triclinic dicalcium phosphate in No. 1
functional: HSE06
theoretical least direct gap: 7.38 eV

HgLi2SiO4 in No. 121
functional: HSE06
theoretical band gap: 2.73 eV

Sc8As4Se3 in No. 12
functional: r2SCAN
volume: 21.3 Å³ per atom

CaAg9Al2 in I41/amd
functional: r2SCAN
volume: 18.7 Å³ per atom

arsenic trioxide in No. 4
functional: r2SCAN+rVV10
bulk modulus: 20 GPa
measured: As2O3 (P21/c): bulk modulus = 15.4 GPa (fitted together with its high-pressure forms, by compression)

Mn2Ta in No. 194
functional: r2SCAN
bulk modulus: 119 GPa

Al2FeMn in No. 123
functional: r2SCAN
formation energy: -0.30 eV per atom

Ba2NF in No. 166
functional: r2SCAN
formation energy: -1.97 eV per atom

zirconium triselenide in No. 11
functional: r2SCAN+rVV10
magnetic moment: 0.00 μB per atom

SnGe3Te4 in R3m
functional: r2SCAN+rVV10
formation energy: -0.09 eV per atom

Magnéli phase Ti5O9
functional: HSE06
Young's modulus in HSE06: 231 GPa
shear modulus: 89.1 GPa
bulk modulus in HSE06: 187 GPa

Pt2CoK2S4 in No. 12
functional: r2SCAN+U
magnetic moment: 0.00 μB per atom